Task: estimate the r2SCAN+rVV10 result for PdSi (space group P4/nmm).
Answer: volume 14.1 Å³ per atom
Measurements on PdSi (Pnma) find a volume of 14.65 Å³/atom (diffraction).

Q: What does LDA give for monoclinic Rb2ZnAsH (space group P21/m)?
A: The mean electron effective mass is 0.33 electron masses.

Task: estimate the r2SCAN+rVV10 result for a neutral cadmium interstitial (Cd_i) in orthorhombic Cd5ZnSTe5 (space group Pmm2) (24-atom host supercell, chemical potentials taken from the elemental phases) (remark: doubtful: it includes the strain energy of another functional's geometry).
Answer: formation energy 1.87 eV

Task: estimate the r2SCAN result for orthorhombic Ba2Sr2Se3Te (space group Pmmm).
Answer: calculated band gap 2.22 eV

Task: estimate the LDA result for orthorhombic NiGe (space group Pnma) (remark: doubtful: it includes the strain energy of another functional's geometry).
Answer: formation energy -0.37 eV per atom

Q: What does PET-OMat-S (machine-learned potential) give for tetragonal Ru2Ir3Zn (space group P4/mmm)?
A: The volume is 14.2 Å³ per atom.

Task: estimate the HLE17 result for hexagonal SrMgAl4 (space group P6/mmm).
Answer: density of states within about 0.2 eV of the Fermi level 0.482 states/eV per atom

Q: What does HISS give for tetragonal Ni2AuZn (space group P4/mmm) (remark: doubtful: the cell isn't fully relaxed)?
A: The bulk modulus is 133 GPa.

Task: estimate the HSE06 result for monoclinic SrRh2As2 (space group P21/c).
Answer: calculated band gap 0.00 eV

Task: estimate the r2SCAN result for a substitutional zinc impurity at the gallium site (ZnGa) in orthorhombic GaAl3PAs3 (space group Pmm2) (site fraction 1/4).
Answer: lattice constant a 3.981 Å, lattice constant b 7.944 Å, lattice constant c 5.616 Å, mean distance from the doped site to its 4 nearest neighbours 2.419 Å and change in volume per atom -0.115 %

Q: What does HSE06 give for a neutral vacancy on the scandium sublattice (VSc) (12-fold site) in orthorhombic Sc3Si (space group Pnma) (Sc-rich limit, 32-atom supercell) (remark: doubtful: it includes the strain energy of another functional's geometry)?
A: The formation energy is 2.93 eV.

Task: estimate the r2SCAN result for Nb3TiC2Ge2 (space group P3m1).
Answer: lattice constant a 3.200 Å and lattice constant c 12.71 Å

Q: What does PBEsol give for a (001) film of WNiSi (about 10 Å thick (on the ordered crystal's own axes), with Co for the outermost W)?
A: The work function is 4.90 eV.

Task: estimate the MACE-MPA-0 (machine-learned potential) result for monoclinic Fe3Pt6Mn2Ni (space group C2/m) (remark: not the ground state).
Answer: transverse speed of sound in a polycrystal 2.274 km/s and elastic Debye temperature 313.2 K

Q: What does HSE12s give for the (110) surface of CoCrO4 (space group Cmcm) (4.5 Å film)?
A: The net magnetic moment is 0.50 μB per atom.

Task: estimate the LDA result for hexagonal Ni3InBi (space group P-6m2).
Answer: density of states within about 0.2 eV of the Fermi level 0.650 states/eV per atom